Calculated properties

Crystal; Symmetry; Case; Functional; Remark; Result; experiment
GeSi5C2; Amm2, no. 38; on the lattice of SnSi5C2; GGA-PBEsol; -; wavenumber of the lowest-lying optical phonon at the Brillouin zone centre (negative if imaginary) 81.30 1/cm; -
MgPbSe2; Pmn21, no. 31; -; LAK; doubtful: it includes the strain energy of another functional's geometry; ΔEf -0.90 eV atom⁻¹; -
Hg2V2O7; C2/m, no. 12; -; GGA-PBEsol; -; ΔEf -1.66 eV atom⁻¹; -
Ba2LaRuO6; R-3, no. 148; -; r²SCAN; not the ground state; maximum local spin moment 1.820 μB; Ba2LaRuO6 (P-1): ordered moment 1.96 μB (powder, for Ru, neutron diffraction)
AlCu3; R-3m, no. 166; -; MACE-MPA-0 (machine-learned potential); -; frequency of the highest optical mode at Γ in the computed cell 283.1 1/cm; -
Sr3BiO; Pm-3m, no. 221; -; vdW-DF3-opt2; -; average volume per atom 27.1 Å³ per atom; -
RbTaSCl4; C2, no. 5; -1% biaxial strain in the (010) plane; r²SCAN; -; "wavenumber of the lowest-lying optical phonon at the Brillouin zone centre (negative if imaginary) 45.56 1/cm; average high-frequency dielectric constant 3.243; n∞ (orientational average) 1.801"; -
In2Al4N5P; P3m1; -; BEEF-vdW; -; average volume per atom 13.9 Å³ per atom; -